Computed values

optB86b-vdW predicts that a sheet of InSbSe2Te (remark: doubtful) has an electron affinity of 5.2 eV.

PBE predicts that Zr2BaCaO6 [P4/mmm, no. 123] (remark: doubtful) has a hole mass (harmonic mean over directions) of 1.280 m_e.

LDA gives BiAgO2 [C2/m, no. 12] (under uniaxial strain of +2.4% in the [001] direction, other dimensions fixed) an energy relative to the unstrained cell of 3.624 meV/atom and a uniaxial stress, positive in tension of 2.714 GPa.

As measured, WS2 (P63/mmc) at ambient pressure has a highest zone-centre phonon of 438.3 cm⁻¹ (powder, 300 K, infrared reflectance). PBE+D3(BJ) gives rhombohedral WS2 (under 1.5 GPa pressure) (remark: without LO-TO splitting) a top optical phonon of 436 cm⁻¹.

AM05 gives wolframite-type WMgO4 ((100) in-plane biaxial strain of +0.8%) (remark: doubtful) a hole mass (harmonic mean over directions) of 3.687 m_e.

LDA (VWN) gives RhCo [R-3m] a density of states within about 0.2 eV of the Fermi level of 1.614 states/eV per atom, a mean Fermi velocity of 3.570 10⁵ m/s, a spin polarisation near the Fermi level of -6.98 % and a largest spin moment on one atom of 1.586 μB.

MACE-MPA-0 (machine-learned potential) gives Li2Pd3SC8 [R-3m] (remark: doubtful: it relaxed to a cell whose proportions differ from the given one's by over 8%) a lowest optical phonon at the zone centre (negative if imaginary) of -297.7 cm⁻¹.

r²SCAN predicts that AlLuSc2O6 [P-6m2, no. 187] has a mean electron mass of 0.60 electron masses.

r²SCAN predicts that Pd7Ga3 [C2/m] (-2% biaxial strain in the (001) plane) has a density of states within about 0.2 eV of the Fermi level of 0.262 states/eV per atom, an energy relative to the unstrained cell of 8.846 meV/atom and a mean in-plane stress, positive in tension of -4.893 GPa.

PBEsol predicts that ZnCd2SeTe2 [P3m1, no. 156] ((0001) in-plane biaxial strain of +1.5%) has a hole mass (harmonic mean over directions) of 0.152 m_e, an energy relative to the unstrained cell of 3.128 meV/atom and a mean in-plane stress, positive in tension of 1.210 GPa.

PBE+D3(BJ) predicts that BiPTe2 [P3m1] (on the lattice of BiAsTe2) has a calculated band gap of 0.0 eV.

PBE predicts that AlCr6ScGe5 [P-6m2, no. 187] has a lattice constant a of 5.022 Å and a lattice constant c of 8.385 Å.

HSE06 gives an ultrathin sheet of ordered W0.5Mo0.5O3 a calculated band gap of 2.5 eV.

PBEsol gives ordered CuS0.5Se0.5 [P-6m2, no. 187] an elastic constant C44 of -5.57 GPa.

Experimentally, GaAs (F-43m) has a longitudinal speed of sound of 5.24 km/s, a transverse speed of sound of 3.35 km/s (single crystal, 300 K, piezoelectrically active shear mode) and a Debye temperature of 350 K. PBE gives rock-salt GaAs [Fm-3m, no. 225] a longitudinal speed of sound in a polycrystal of 4.054 km/s, a transverse speed of sound in a polycrystal of 1.890 km/s and an elastic Debye temperature of 234.9 K.

r2SCAN+rVV10 gives CrTiCN [Cm] (-0.75% biaxial strain in the (001) plane) a net moment of 0.0 μB per atom.

r²SCAN predicts that Ti2PbSrO6 [I4mm, no. 107] (remark: doubtful: it includes the strain energy of another functional's geometry) has an energy of formation of -3.0 eV per atom.

PBE predicts that an ultrathin sheet of GeSe (in-plane εxx = εyy = +0.75%) (remark: without LO-TO splitting) has a top optical phonon of 232 cm⁻¹.

PBEsol predicts that Ga5P2As3 [R3m] (on the lattice of In5P2As3) has a mean distance to the nearest neighbour of 2.571 Å and a mean distance from the Ga site to its 4 nearest neighbours of 2.601 Å.

PBE predicts that half-Heusler ZnLiN has a bulk modulus of 114 GPa.

PET-OMAD-S (machine-learned potential) predicts that K5Cl4I [P4/mmm] has a lowest optical phonon at the zone centre (negative if imaginary) of 39.12 cm⁻¹.

rev-vdW-DF2 predicts that MgSnS2 [P4mm, no. 99] (under 4 GPa pressure) has a volume of 21 Å³ per atom.

PET-OMat-S (machine-learned potential) gives Al4NiCo3 [R3, no. 146] a bulk modulus of 156 GPa.

r²SCAN gives PbGeC2 [P-4m2, no. 115] an energy of formation of 0.9 eV per atom.